{"formula": "NiAgIr3", "sg": "Cm", "xc": "rev-vdW-DF2", "remark": "doubtful: it includes the strain energy of another functional's geometry", "ΔE_f [eV atom⁻¹]": 0.22}
{"formula": "Hf2FeSi", "sg": "I-4m2", "xc": "PBEsol", "ΔE_f [eV atom⁻¹]": -0.61}
{"formula": "Fe2InSi", "sg": "P4/mmm", "xc": "PBEsol", "ΔE_f [eV atom⁻¹]": -0.14}
{"formula": "Fe5Co2Ge", "sg": "I4/mmm", "xc": "PBEsol", "ΔE_f [eV atom⁻¹]": -0.03}
{"formula": "WAs", "sg": "Cmcm", "xc": "HSE06", "ΔE_f [eV atom⁻¹]": 0.15}
{"formula": "MgPtSn", "sg": "F-43m", "xc": "r2SCAN", "ΔE_f [eV atom⁻¹]": -0.73}
{"formula": "Mn5Ru", "sg": "Amm2", "xc": "r2SCAN+rVV10", "ΔE_f [eV atom⁻¹]": 0.37}
{"formula": "Cd2SnCuSe4", "sg": "Imm2", "xc": "HSE06", "remark": "doubtful: it includes the strain energy of another functional's geometry", "ΔE_f [eV atom⁻¹]": -0.17}
{"formula": "IrCo4NiGa2", "sg": "R-3m", "xc": "SevenNet-l3i5 (machine-learned potential)", "ΔE_f [eV atom⁻¹]": -0.08}
{"formula": "scandium monoantimonide", "sg": "P6_3/mmc", "xc": "revTPSS", "ΔE_f [eV atom⁻¹]": -1.00, "measured": "ScSb (Fm-3m): formation enthalpy = -224 kJ/mol (298 K, direct synthesis calorimetry)"}
{"formula": "Mg2Hg2BeZn3S8", "sg": "Pm", "xc": "PBEsol", "ΔE_f [eV atom⁻¹]": -0.78}
{"formula": "Sc3PtNi2", "sg": "P4/mmm", "xc": "r2SCAN", "ΔE_f [eV atom⁻¹]": -0.76}
{"formula": "MgMnZn2N", "sg": "P4/mmm", "xc": "OFR2", "remark": "not the ground state; doubtful: it includes the strain energy of another functional's geometry", "ΔE_f [eV atom⁻¹]": 0.12}
{"formula": "RbLi3Ga4H4", "sg": "Pm", "xc": "PBEsol", "ΔE_f [eV atom⁻¹]": -0.19}
{"formula": "Cd2Hg2SeTe3", "sg": "P3m1", "xc": "WC", "remark": "doubtful: it includes the strain energy of another functional's geometry", "ΔE_f [eV atom⁻¹]": -0.25}
{"formula": "TaIr8", "sg": "I4/mmm", "xc": "PBEsol", "ΔE_f [eV atom⁻¹]": -0.25}